Calculated properties

[DFT (LDA)] SnGeSi₄ (112̄0) surface in P3m1, 4.0 Å film, hydrogen-capped: electron affinity (EA) = 3.2 eV
[DFT (r2SCAN)] ordered CdSe₀.₅Te₀.₅ in P3m1, antimony incorporated on the selenium sublattice, 1 in 9: cell parameter a = 4.495 Å, c = 7.387 Å, mean distance between the dopant and its 4 nearest neighbours = 2.755 Å, volumetric strain based on volume per atom = 0.892 %
[PBE+D3] ZnSe, neutral zinc self-interstitial, 32-atom cell, Se-rich (remark: doubtful: it includes the strain energy of another functional's geometry): defect formation energy = 4.4 eV
[DFT-PBEsol] Zn₅SSe₂Te₂ (112̄0) surface in R3m, 4.1 Å film: surface formation energy = 0.3 J m-2
[HSE06@PBE] RbHInBP₂O₉ in P1̄: computed energy gap = 5.9 eV
[DFT-PBEsol] ordered NiGe₀.₅Si₀.₅ (001) surface in P2₁/m, 17.0 Å film: E_vac − EF = 4.5 eV
[DFT (r2SCAN)] InAu₂Bi (112̄0) surface in P6̄m2, 8.8 Å film: E_vac − EF = 4.3 eV
[DFT-PBE] ordered Ge₀.₂₅Si₀.₇₅O₂ in Cmmm, neutral oxygen self-interstitial, 24-atom cell, from the pure elements: defect formation energy = 4.5 eV
[DFT-PBEsol] ordered Mg₀.₅Zn₀.₅O (010) surface in Pmc2₁, 16.8 Å film: ionization potential = 5.2 eV
[DFT-PBE] TiAl (112̄0) surface in P6̄m2, 10.1 Å film: average DOS within approximately ±0.2 eV of the Fermi level = 0.849 states/eV per atom
[PW91] β-LiAl in Fd-3m, Zn substituting for Al, 12.5% Zn (remark: doubtful): average DOS within approximately ±0.4 eV of the Fermi level = 0.170 states/eV per atom
[rev-vdW-DF2] Mo₄S₃Te₂Se₃ in Pm (remark: doubtful): electron effective mass m* = 0.57 m₀
[MACE-MPA-0 (machine-learned potential)] CuCrS2 in R3m: average volume per atom = 17 Å^3/atom; vs expt.: volume 16.35 Å³/atom (300 K, diffraction)
[DFT (r2SCAN)] C49 HfSi₂ in Cmcm, neutral silicon vacancy (next to 6 Hf and 2 Si), 30-atom cell, Hf-rich: defect formation energy = -0.2 eV
[DFT (r2SCAN)] HfTiO4 in Pmma, (100) surface, 5.8 Å film: surface formation energy = 1.0 J m-2
[DFT (LDA)] half-Heusler TiPtGe (110) surface in F4̄3m, 10.4 Å film: average nearest-neighbor distance = 2.492 Å, slab thickness between the outermost nuclei = 8.314 Å, shortest interatomic distance d_min = 2.449 Å
[MACE-MPA-0 (machine-learned potential)] NdMn₆Ge₆ in P6/mmm: formation energy from the elements = -0.3 eV atom⁻¹
[DFT-PBE] K3Ag6Nb2PS12 in I222: formation energy from the elements = -0.6 eV atom⁻¹
[DFT-PBE] Sc2AlInN4 in Pmm2: electron effective mass m* = 0.54 m₀
[DFT (r2SCAN)] YBr in P3̄m1: average DOS within approximately ±0.4 eV of the Fermi level = 0.982 states/eV per atom
[hybrid DFT (HSE06)] wurtzite MgTe (112̄0) surface, 6.9 Å film: computed energy gap = 3.5 eV; vs expt.: bulk MgTe (β, wurtzite, P63mc): band gap 3.49 eV (direct)
[DFT-PBEsol] AgIn (112̄0) surface in P6̄m2, 4.8 Å film: E_vac − EF = 4.4 eV
[r2SCAN+D3(BJ)] LaOI in P4/nmm, nanosheet, 2 layers: electron affinity (EA) = 3.0 eV
[DFT-PBEsol] Ti₃TaNi₂Al₆ (100) surface in P2/m, 20.2 Å film: average nearest-neighbor distance = 2.547 Å, slab thickness between the outermost nuclei = 18.59 Å, shortest interatomic distance d_min = 2.374 Å